DFT results

optB88-vdW predicts that LaMg₃ (P6₃/mmc) has an average DOS within approximately ±0.2 eV of the Fermi level of 0.968 states/eV per atom.

LDA predicts that Ca₃Si₅ (P6̄2m) has an average DOS within approximately ±0.2 eV of the Fermi level of 0.417 states/eV per atom.

r²SCAN predicts that LaScAl₂ (Fm3̄m) (keeping the LaScZn₂ lattice) has an average DOS within approximately ±0.2 eV of the Fermi level of 0.374 states/eV per atom, a ⟨vF⟩ of 4.808 10⁵ m/s, a direction-averaged ωp of 3.591 eV and an orientationally averaged ρλ figure of merit of 23.04 10⁻¹⁶ Ω m².

SCAN+rVV10 predicts that Au₂AgGa (P4/mmm) has an average DOS within approximately ±0.2 eV of the Fermi level of 0.354 states/eV per atom and a ⟨vF⟩ of 9.846 10⁵ m/s.

r²SCAN gives fcc Ir an average DOS within approximately ±0.2 eV of the Fermi level of 0.878 states/eV per atom, a ⟨vF⟩ of 8.159 10⁵ m/s, a direction-averaged ωp of 10.78 eV and an orientationally averaged ρλ figure of merit of 3.738 10⁻¹⁶ Ω m². Experiment gives Ir (Fm-3m) a product of resistivity and mean free path of 3.8 10⁻¹⁶ Ω m² (film, 295 K, by Fuchs' model, Fuchs-Sondheimer fit of resistivity against thickness).

r²SCAN predicts that Si₂Ge₃C (Imm2) (P = 5 GPa) has an average DOS within approximately ±0.2 eV of the Fermi level of 0.026 states/eV per atom.

SOGGA predicts that Ti₂Zr₃WC₃ (P3m1) (keeping the Ti₂Ta₃WC₃ lattice) has an average DOS within approximately ±0.2 eV of the Fermi level of 0.837 states/eV per atom.

r2SCAN+D3(BJ)+SOC gives Ta₃Ru (Immm) an average DOS within approximately ±0.2 eV of the Fermi level of 0.481 states/eV per atom and a ⟨vF⟩ of 5.188 10⁵ m/s.

HSE gives Y₃RuNi₂ (P4/mmm) an average DOS within approximately ±0.2 eV of the Fermi level of 0.469 states/eV per atom, a Hill shear modulus of 39.52 GPa, an E_Hill of 104.2 GPa, an elastic constant C11 of 171.7 GPa, an elastic constant C12 of 44.59 GPa and an elastic constant C13 of 71.31 GPa.

optB88-vdW predicts that Co₂HfSi₂ (I4/mmm) ((100) biaxial strain, ε = -0.75%) has an average DOS within approximately ±0.2 eV of the Fermi level of 0.542 states/eV per atom, a ΔE vs. the undeformed cell of 1.640 meV/atom and an avg. in-plane stress (+ = tension) of -2.562 GPa.

MS2 predicts that Sc₃Ir₂In₃ (P6̄2m) (keeping the Ti₃Ir₂In₃ lattice) has an average DOS within approximately ±0.2 eV of the Fermi level of 0.583 states/eV per atom.

HSE gives Nb₅Mn (Cmmm) an average DOS within approximately ±0.2 eV of the Fermi level of 0.773 states/eV per atom.

r²SCAN predicts that TiV2SiC4 (P3m1) has an average DOS within approximately ±0.2 eV of the Fermi level of 0.337 states/eV per atom.

HSE gives AgNi₂Co₃ (P4/mmm) an average DOS within approximately ±0.2 eV of the Fermi level of 0.367 states/eV per atom, a spin polarization near the Fermi level of -48.06 % and a maximum local spin moment of 2.247 μ_B.

HSE predicts that L12 TaCo3 (Pm-3m) has an average DOS within approximately ±0.2 eV of the Fermi level of 0.345 states/eV per atom and a ⟨vF⟩ of 4.473 10⁵ m/s.

r2SCAN-L predicts that YZnSn₂ (P4/nmm) has an average DOS within approximately ±0.2 eV of the Fermi level of 0.397 states/eV per atom.

HSE predicts that CrB-type VB ((100) biaxial strain, ε = +1.2%) has an average DOS within approximately ±0.2 eV of the Fermi level of 0.220 states/eV per atom, a ⟨vF⟩ of 4.866 10⁵ m/s, a ΔE vs. the undeformed cell of 5.403 meV/atom and an avg. in-plane stress (+ = tension) of 8.067 GPa.

TM predicts that NbAu5 (Cmmm) (-2.4% uniaxial strain along [001]) has an average DOS within approximately ±0.2 eV of the Fermi level of 0.832 states/eV per atom, a ΔE vs. the undeformed cell of 1.697 meV/atom and a uniaxial normal stress (compression negative) of -1.328 GPa.

r²SCAN predicts that CoNi2Ga (P4/mmm) (-3% uniaxial strain along [001], other dimensions held) has an average DOS within approximately ±0.2 eV of the Fermi level of 0.581 states/eV per atom, a ⟨vF⟩ of 2.915 10⁵ m/s, a spin polarization near the Fermi level of -64.18 %, a maximum local spin moment of 1.771 μ_B, a ΔE vs. the undeformed cell of 8.909 meV/atom and a uniaxial normal stress (compression negative) of -8.573 GPa.

LDA predicts that CoPdNi₄ (Cmmm) has an average DOS within approximately ±0.2 eV of the Fermi level of 1.483 states/eV per atom, a spin polarization near the Fermi level of -79.40 % and a maximum local spin moment of 1.788 μ_B.

BEEF-vdW gives Zr₃V₂Zn (P4/mmm) (keeping the Zr₃Ti₂Zn lattice) an average DOS within approximately ±0.2 eV of the Fermi level of 1.684 states/eV per atom.

r2SCAN+rVV10 gives LaRhP (I4₁md) (-2.4% uniaxial strain parallel to [110]) an average DOS within approximately ±0.2 eV of the Fermi level of 0.495 states/eV per atom, a ΔE vs. the undeformed cell of 4.391 meV/atom and a uniaxial normal stress (compression negative) of -2.982 GPa.

r²SCAN predicts that T′-La₂CuO₄ (I4/mmm) ((001) biaxial strain, ε = +2%) has an average DOS within approximately ±0.2 eV of the Fermi level of 0.115 states/eV per atom, a ΔE vs. the undeformed cell of 11.34 meV/atom and an avg. in-plane stress (+ = tension) of 6.163 GPa.

HSE12+SOC gives Mg₃AgZn₂ (P4/mmm) (remark: doubtful: the k-mesh, or the interpolation on it, may be too coarse) an average DOS within approximately ±0.2 eV of the Fermi level of 0.202 states/eV per atom.

GGA-PBEsol predicts that NbVPd2 (P4/mmm) has an average DOS within approximately ±0.2 eV of the Fermi level of 0.872 states/eV per atom, a Hill shear modulus of 96.37 GPa, an E_Hill of 251.8 GPa, an elastic constant C11 of 281.4 GPa, an elastic constant C12 of 213.9 GPa and an elastic constant C13 of 150.5 GPa.

GGA-PBEsol predicts that MoS₃ (Imma) ((001) biaxial strain, ε = +2%) has an average DOS within approximately ±0.2 eV of the Fermi level of 0.638 states/eV per atom, a ΔE vs. the undeformed cell of 7.950 meV/atom and an avg. in-plane stress (+ = tension) of 3.505 GPa.

WC gives YZrIn (P6₃/mmc) an average DOS within approximately ±0.2 eV of the Fermi level of 1.471 states/eV per atom.

optB88-vdW gives Ba2LaZrO6 (C2/m) an average DOS within approximately ±0.2 eV of the Fermi level of 1.100 states/eV per atom.

HSE gives WNi₂Cu (P4/mmm) an average DOS within approximately ±0.2 eV of the Fermi level of 0.350 states/eV per atom and a ⟨vF⟩ of 6.478 10⁵ m/s.

TPSS predicts that SnSe (P6₃mc) (keeping the GeSe lattice) has an average DOS within approximately ±0.2 eV of the Fermi level of 0.323 states/eV per atom.

optB88-vdW predicts that Sc₂N (P3̄m1) has an average DOS within approximately ±0.2 eV of the Fermi level of 0.991 states/eV per atom and a ⟨vF⟩ of 2.317 10⁵ m/s.

AM05 gives AgCoB (P4/nmm) (keeping the MgCoB lattice) an average DOS within approximately ±0.2 eV of the Fermi level of 0.450 states/eV per atom.